{"compound": "Nb2Mo2S5Se3", "space_group": "P3m1", "system": "at 3 GPa", "method": "r²SCAN+D3(BJ)", "volume [Å³/atom]": 18}
{"compound": "Al1 Au1 O1 Se1", "space_group": "#129", "method": "rev-vdW-DF2", "volume [Å³/atom]": 16}
{"compound": "Co3 Mo1 Ru6", "space_group": "#156", "system": "+1% biaxial strain in the (10-10) plane", "method": "SevenNet-l3i5 (machine-learned potential)", "volume [Å³/atom]": 14}
{"compound": "CaPS3", "space_group": "R-3", "system": "+3% uniaxial strain along [1-100]", "method": "PET-OMat-S+D3(BJ) (machine-learned potential)", "volume [Å³/atom]": 23}
{"compound": "P1 Pt8 Sc2", "space_group": "#123", "system": "at 1.5 GPa", "method": "PBEsol", "volume [Å³/atom]": 15}
{"compound": "Mo1 Rh8", "space_group": "#139", "system": "-1% biaxial strain in the (001) plane", "method": "GFN1-xTB (tight binding)", "volume [Å³/atom]": 15}
{"compound": "RhPbS", "space_group": "P21/c", "method": "PBEsol", "volume [Å³/atom]": 19}
{"compound": "Ag3 Ni2 Ti3", "space_group": "#166", "method": "SevenNet-l3i5 (machine-learned potential)", "volume [Å³/atom]": 16}
{"compound": "Ga1 Y1", "space_group": "#63", "system": "-1% uniaxial strain along [100]", "experimental value": "unstrained Ga1 Y1 (Cmcm): volume = 23.79 Å³/atom (diffraction)", "method": "PET-OMAD-S (machine-learned potential)", "volume [Å³/atom]": 23}
{"compound": "C7H6N2", "space_group": "P21", "experimental value": "volume = 9.55 Å³/atom (110 K, diffraction)", "method": "PET-OMAD-S+D3(BJ) (machine-learned potential)", "volume [Å³/atom]": 9}
{"compound": "ordered Al0.25In0.75Se", "space_group": "#8", "system": "P1 order with 0% unlike pairs", "method": "rev-vdW-DF2", "volume [Å³/atom]": 29}
{"compound": "fcc rhodium", "experimental value": "volume = 13.75 Å³/atom (diffraction)", "method": "GFN1-xTB (tight binding)", "volume [Å³/atom]": 14}
{"compound": "C1 Ge3 Si2", "space_group": "#156", "method": "r2SCAN", "volume [Å³/atom]": 18}
{"compound": "Mg1 O6 Si1 Y2", "space_group": "#148", "method": "r2SCAN", "volume [Å³/atom]": 10}
{"compound": "copper(II) hexafluorotitanate", "space_group": "#163", "method": "r2SCAN", "volume [Å³/atom]": 12}
{"compound": "Al1 Co1 Fe6", "space_group": "#123", "method": "PBEsol", "volume [Å³/atom]": 11}
{"compound": "Bi2 Li2 O2 S1 Se1", "space_group": "#99", "method": "SevenNet-l3i5+D3(BJ) (machine-learned potential)", "volume [Å³/atom]": 17}
{"compound": "Cr6 Ir1 Rh1", "space_group": "#200", "system": "+1% biaxial strain in the (001) plane", "method": "r2SCAN", "volume [Å³/atom]": 12}
{"compound": "Al1 N1 O8 Sc4 Si1", "space_group": "#14", "method": "HSE06", "volume [Å³/atom]": 11}
{"compound": "Nb15 Ti1", "space_group": "#221", "system": "+2.4% biaxial strain in the (110) plane", "method": "r²SCAN+D3(BJ)-ATM", "volume [Å³/atom]": 18}
{"compound": "Ag2 Al1 B1 Se4", "space_group": "#82", "method": "r2SCAN", "volume [Å³/atom]": 22}
{"compound": "Pt2 S6 Ti1", "space_group": "#148", "system": "at 3 GPa", "method": "HSE06+D3", "volume [Å³/atom]": 18}
{"compound": "S1 Sn1 Te1", "space_group": "#166", "method": "rev-vdW-DF2", "volume [Å³/atom]": 27}
{"compound": "Co3 Ge4 Ni4 Pd1", "space_group": "#156", "method": "PBEsol", "volume [Å³/atom]": 12}